DFT results

r²SCAN+U run on Bi₂₅FeO₃₉ (R3, rhombohedral) finished: electrons per atom (filled shells, O 2p) = 5.0, band centre from the valence band top (filled shells, O 2p) = -2.42 eV
r2SCAN meta-GGA run on AuIrSe₂ (R-3m, rhombohedral) finished: elastic constant (C11) = 144 GPa, elastic constant (C12) = 58.9 GPa, elastic constant (C13) = 80.8 GPa, elastic constant (C33) = 283 GPa, elastic constant (C44) = 14.0 GPa, elastic constant (C14) = -1.2 GPa
r2SCAN meta-GGA run on MgRuPdSn (F-43m, cubic) finished: colour CIELAB (L*) = 73, colour CIELAB (a*) = 4, colour CIELAB (b*) = 10, colour CIELAB (C*) = 11
r²SCAN+rVV10 run on CsBiZn₂Br₈ (R-3, rhombohedral) finished: field gradient Vzz (Cs) = 3.61 ×10²¹ V/m², field gradient's asymmetry (Cs) = 0.00, quadrupole coupling size (Cs) = 0.299 MHz, highest NQR line (Cs) = 0.064 MHz, field gradient Vzz (Bi) = -0.28 ×10²¹ V/m², field gradient's asymmetry (Bi) = 0.00
r2SCAN meta-GGA run on TiWRe (Cmcm) finished: interband ε2 (0.5 eV) = 28, interband ε2 (0.75 eV) = 21, interband ε2 (1 eV) = 24, interband ε2 (1.25 eV) = 26, interband ε2 (1.5 eV) = 27, interband ε2 (2 eV) = 31
r2SCAN meta-GGA run on RaMg₃Pb₂ (C2/m, monoclinic) finished: mean Bader charge (Ra) = 1.29 e, mean Bader charge (Mg) = 1.26 e, mean Bader charge (Pb) = -2.54 e
r2SCAN meta-GGA run on Ag₃F (Pmm2, orthorhombic) finished: absorption of a small sphere in water (400 to 700 nm) = 46 μm²/μm³, absorption of a small sphere in water (700 to 1350 nm) = 1.9 μm²/μm³
r2SCAN meta-GGA run on Hf₄NbIn₃ (P4/mmm, tetragonal) finished: states at the Fermi level = 0.55 per eV per atom
r²SCAN+U run on Tl₂MnF₆ (Fm-3m, cubic) finished: nearest neighbours (Mn–F) = 1.81 Å, nearest neighbours (Tl–F) = 3.02 Å
r²SCAN+rVV10 run on SrLu₂Se₄ (Pnma, orthorhombic) finished: electron mass (along b) = 0.24 m_e, electron mass (along c) = 0.62 m_e, electron mass (along a) = 1.0 m_e
r2SCAN meta-GGA run on Ce₅Sn₃ (I4/mcm, tetragonal) finished: volume = 31.3 Å³/atom [measured: volume = 30.59 Å³/atom (diffraction)]
r2SCAN meta-GGA run on KYb(NH2)4 (C2/c) finished: nearest neighbours (N–H) = 1.02 Å, nearest neighbours (Yb–N) = 2.31 Å, nearest neighbours (K–N) = 2.85 Å
r²SCAN with spin–orbit coupling run on C4H14Br4N2Sn (P21/c) finished: valence spin splitting = 0.00 meV, valence spin splitting coefficient α = 0.00 eV Å, conduction spin splitting = 0.00 meV, conduction spin splitting coefficient α = 0.00 eV Å
r²SCAN+rVV10 run on C₃₀H₃₀Er₂N₂O₁₆ (P-1, triclinic) finished: bulk modulus = 24 GPa
r²SCAN+rVV10 run on La₂SnI₈ (C2/m, monoclinic) finished: hole mass (at 21° from [101]) = 0.74 m_e, hole mass (along b) = 2.3 m_e, hole mass (at 30° from [10−1]) = 8.9 m_e
r2SCAN meta-GGA run on zircon-type YAsO4 (I41/amd) finished: shear modulus = 59.7 GPa, Young's modulus = 157 GPa, Poisson ratio = 0.31, density = 4.81 g/cm³, hydrostatic bulk modulus = 137 GPa, universal anisotropy index = 2.2 [measured: density = 4.85 g/cm³ (chernovite (zircon type)), bulk modulus = 142 GPa (zircon, powder, 300 K, high-pressure XRD)]
r2SCAN meta-GGA run on NiBO₃ (R-3c, rhombohedral) finished: mean spins with what they induce (Ni) = 1 μB
r²SCAN+rVV10 run on C₅H₇NO₅S (P2₁/c, monoclinic) finished: mean Bader charge (C) = 0.34 e, mean Bader charge (H) = 0.35 e, mean Bader charge (O) = -1.36 e, mean Bader charge (N) = -1.37 e, mean Bader charge (S) = 4.04 e
r2SCAN meta-GGA run on Sc6Ir5Al (Immm) finished: wavelength (dip in reflectance) = 430 nm, reflectance (dip in reflectance) = 32 %
r2SCAN meta-GGA run on ZnIrTaO₆ (P4₂nm, tetragonal) finished: sizes of spin moments (with spin-orbit coupling, Ir) = 0.66 μB
r²SCAN shifted to the HSE06 gap run on RuAl₃ (P4₂/mnm, tetragonal) finished: refractive index at long wavelengths = 4.01, electronic permittivity = 16.1, refractive index at 589 nm = 4.33, birefringence at long wavelengths = 0.034, birefringence at 589 nm = 0.001, onset of direct absorption at 1 per μm = 1.35 eV
r²SCAN+rVV10 run on Ba₂Te₃ (I4₁/amd, tetragonal) finished: reflectance (450 nm) = 17 %, reflectance (550 nm) = 8 %, reflectance (633 nm) = 22 %, reflectance (650 nm) = 32 %
r²SCAN+U run on YCrSbO₆ (P-31c, trigonal) finished: mean spins with what they induce (Cr) = 2 μB
r²SCAN+rVV10 run on Ba2AcNpS6 (P21/c) finished: mean Bader charge (Ba) = 1.52 e, mean Bader charge (Ac) = 2.06 e, mean Bader charge (Np) = 2.08 e, mean Bader charge (S) = -1.20 e
r²SCAN with spin–orbit coupling run on HfWFe₄ (F-43m, cubic) finished: orbital moments (spins along a, Hf) = -0.021 μB, orbital moments (spins along a, W) = -0.117 μB, orbital moments (spins along a, Fe) = 0.056 μB
r²SCAN+U+rVV10 run on KYCrCl₆ (C2/c, monoclinic) finished: magnetic moment = 0.44 μB/atom
r2SCAN meta-GGA run on Y2Fe5Co12 (R-3m) finished: theoretical band gap = 0.00 eV
r2SCAN meta-GGA run on CuAgSn (Immm, orthorhombic) finished: resistivity times mean free path along worst axis = 12.0 ×10⁻¹⁶ Ω m²
r²SCAN+U run on NpF₃ (P6₃/mmc, hexagonal) finished: magnetisation = 0.86 T
r²SCAN+U run on Na₃ScCr₂O₆ (C2/m, monoclinic) finished: magnetic moment = 0.00 μB/atom
r²SCAN+rVV10 run on Na₂LaAcSe₄ (P2/m, monoclinic) finished: electron effective mass = 0.63 m_e
r2SCAN meta-GGA run on Hf₄InC₃ (P6₃/mmc, hexagonal) finished: states at Fermi level with spin-orbit coupling = 0.19 per eV per atom